compound, symmetry, case, method, remark, work function [eV], measured
(1 1 0)-oriented Al2RhIr surface, "P4/mmm, #123", thickness t = 8.4 Å, optB88-vdW, -, 5.26, -
(1 0 0)-oriented Ni2CoSi6 surface, "Immm, #71", thickness t = 3.8 Å, GGA-PBEsol, -, 4.72, -
Ti2Nb5, C2/m, "(110) surface, 4.5 Å film", GGA-PBE, -, 4.13, -
TiPdSi2, P21/m, "(010) surface, 3.5 Å film", GGA-PBE, -, 4.56, -
Sr2VO4, -, "(001) film, about 13 Å thick, with Ba for the outermost Sr", r²SCAN, -, 1.24, -
VFeSb, F-43m, "(110) surface, 10.1 Å film", LDA, doubtful, 4.54, -
(1 1 0)-oriented B2 nickel monoaluminide surface, -, thickness t = 6.1 Å, GGA-PBE, -, 4.72, "work function 4.8 eV (single crystal, (110) face)"
(0 1 0)-oriented MnMo surface, "Cmmm, #65", thickness t = 16.9 Å, GGA-PBEsol, doubtful, 4.69, -
(11-20)-oriented Cu2ScN2Cl surface, "P-6m2, #187", thickness t = 6.3 Å, r²SCAN, -, 4.69, -
titanium(IV) sulfide (TiS2), "P-3m1, #164", "atomically thin sheet, number of layers: 5", PBE+D3(BJ), -, 5.83, -
(11-20)-oriented In2Ca surface, "P63/mmc, #194", thickness t = 4.9 Å, GGA-PBEsol, -, 3.74, -
ordered Sb2S1.5Te1.5, -, "neutral Sb vacancy (next to 1 S and 5 Te) in a sheet, 20-atom supercell", RPBE, doubtful, 5.62, -
SnGeSb4Se8, -, "As substituting for Se (site 4 of 8) in a sheet, 12.5% As", LDA, doubtful, 5.54, -
AgMg2, -, "(001) surface slab, roughly 10 Å in thickness, outermost Mg sites occupied by Li", GGA-PBEsol, -, 2.72, -
Ru, Fm-3m, "(001) surface, 5.6 Å film", GGA-PBEsol, -, 5.01, "Ru (P63/mmc): work function 5.52 eV ((001) face, macroscopic work function)"
hcp Y, P63/mmc, "(10-11) surface, 10.9 Å film", vdW-DF-C09, -, 2.46, Y (P63/mmc): work function 3.1 eV (photoelectric measurement)
W3Mo2, C2/m, "(001) surface, 10.0 Å film", rev-vdW-DF2, -, 4.12, -
(0 0 1)-oriented Sn4Ni3 surface, "C2/m, #12", thickness t = 15.0 Å, r²SCAN, -, 4.37, -
(1 0 0)-oriented Al2NiTa surface, "I-4m2, #119", thickness t = 5.7 Å, vdW-DF2, -, 4.08, -
ZrSeTe, "P3m1, #156", "atomically thin sheet, number of layers: 5", PBE+D3(BJ), doubtful, 4.86, -
Ge3C, R3m, "(11-20) surface, 5.4 Å film", GGA-PBEsol, -, 4.68, -
Hf3Zr2N5, C2/m, "(100) surface, 9.3 Å film", GGA-PBE, -, 3.93, -
NbCrSe4, "Pmn21, #31", "atomically thin sheet, number of layers: 2", HSE, doubtful: this k-mesh is coarse for a metal, 5.61, -
TaGa2Al, I-4m2, "(100) surface, 3.8 Å film", GGA-PBE, doubtful, 3.83, -